Computed values

With DFT-HSE06, we obtain for a neutral Au vacancy in Ba3Au2Zn2P4 in P-3m1 (33-atom cell, from the pure elements) (remark: doubtful: it includes the strain energy of another functional's geometry) a defect formation energy of 0.96 eV. With HSEsol, we obtain for the (10-11) surface of Na4BaAs2 in R-3m (12.8 Å film) a computed Eg^dir of 0.462 eV. Calculations on Ag2GeTe3(010) surface in Cc (6.7 Å film) with HSEsol+SOC yield a computed band gap of 0.60 eV. In experiments on bulk Ag2GeTe3 (phase not stated), the band gap is 0.25 eV (existence of the compound disputed). Calculations on the Ru_In defect in wurtzite InP in P63mc (1 in 24) with DFT-HSE06 yield a computed largest Eg near the Fermi energy of 1.204 eV and a computed energy gap between occupied and unoccupied states of 0.000 eV. When InP (P63mc) is measured, the band gap is 1.42 eV (nanostructure, 300 K, photoluminescence). Calculations on the Zn_In defect in Al5InP3Sb3 in P3m1 (1 in 4) with DFT-r2SCAN (remark: doubtful: the moment doesn't fit the electron count, so bands are partly filled on this k-mesh) yield a total magnetic moment per cell of 0.556 μ_B and a maximum local spin moment of 0.067 μ_B. Calculations on Bi3AsS3 in P21/m with DFT-HSE06 yield a shortest interatomic distance d_min of 2.542 Å. Calculations on the neutral Va_Ni defect (site 3 of 5) in Ni8PdFeMn2 in Amm2 (24-atom cell, from the pure elements) with MACE-MPA-0 (machine-learned potential) yield a defect formation energy of 1.80 eV. Calculations on PdCo2Sc3(110) surface in P4/mmm (4.4 Å film) with PBEsol+SOC yield a work function φ of 3.57 eV. Calculations on SnGe14Si in P3m1 with PET-OMAD-S (machine-learned potential) yield an incompressibility of 60 GPa. Calculations on the neutral Va_In defect (5-fold site) in In4Rb in I4/mmm (25-atom cell) with HISS yield an electronic density of states near the Fermi level (within about 0.4 eV) of 0.340 states/eV per atom. With rMS-RPBEl, we obtain for the neutral Nb_Hf defect (site 1 of 3) in NbTa3Hf3C7 in P1 (28-atom cell) an electronic density of states near the Fermi level (within about 0.4 eV) of 0.283 states/eV per atom. Calculations on Zn2CdS3 in Cmc21 with DFT-PBEsol yield an isotropic shear modulus μ (Hill approximation) of 27.06 GPa, an E_Hill of 72.21 GPa, a VRH Poisson's ratio of 0.334, a polycrystalline longitudinal sound velocity of 4.919 km s⁻¹, a transverse elastic wave velocity in the polycrystal of 2.455 km s⁻¹ and a θD from the mean sound velocity of 297.6 K. Calculations on the (100) surface of Ru2CuAl3 in Pmma (10.4 Å film) with MS1 yield a work function φ of 4.78 eV. With SevenNet-l3i5 (machine-learned potential), we obtain for MnAuAg in I4mm a lowest optical-branch frequency at the BZ center (negative for an imaginary mode) of 95.32 cm^-1. With DFT-r2SCAN, we obtain for the (11-20) surface of UCu2As2 in P-3m1 (4.0 Å film) an electronic density of states near the Fermi level (within about 0.2 eV) of 0.444 states/eV per atom, a spin polarisation near the Fermi level of 46.11 % and a maximum local spin moment of 2.317 μ_B. Calculations on the Zr_Nb defect in Mo5Nb4 in I4/mmm (1 in 12) with DFT-HSE06 yield an electronic density of states near the Fermi level (within about 0.4 eV) of 0.515 states/eV per atom. With DFT-PBEsol, we obtain for the (001) surface of CsAgSe4 in P212121 (13.9 Å film) a valence band maximum below the vacuum level of 3.99 eV. Calculations on the neutral Va_As defect in Al4PAsSb2 in I-4 (40-atom cell, from the pure elements) with MACE-MPA-0 (machine-learned potential) yield a defect formation energy of 3.08 eV. Calculations on the (110) surface of CoNiAs in F-43m (9.5 Å film) with DFT-PBEsol yield a surface energy γ of 1.57 J/m^2. With r²SCAN+rVV10, we obtain for the Ni_Pt defect in GaIn8Pt3 in Pm-3m (1 in 6) a substitutional energy of 1.26 eV. With MS0, we obtain for Mo substituting for W in TaWS2Se2 in P3m1 (1 in 4) an electronic density of states near the Fermi level (within about 0.4 eV) of 0.352 states/eV per atom. Calculations on MgGeP2O8 in C2/m with DFT (LDA) yield a computed largest Eg near the Fermi energy of 3.363 eV and a computed energy gap between occupied and unoccupied states of 3.363 eV. Calculations on the Al_Sn defect in Sn2AuPd8 in P-1 (1 in 6) with DFT-r2SCAN yield an electronic density of states near the Fermi level (within about 0.4 eV) of 0.436 states/eV per atom. With vdW-DF-C09, we obtain for the neutral Va_Nb defect (next to 5 Al, 7 Co and 4 Nb) in AlCoNb in Amm2 (36-atom cell, from the pure elements) (remark: doubtful: it includes the strain energy of another functional's geometry) a defect formation energy of 3.17 eV.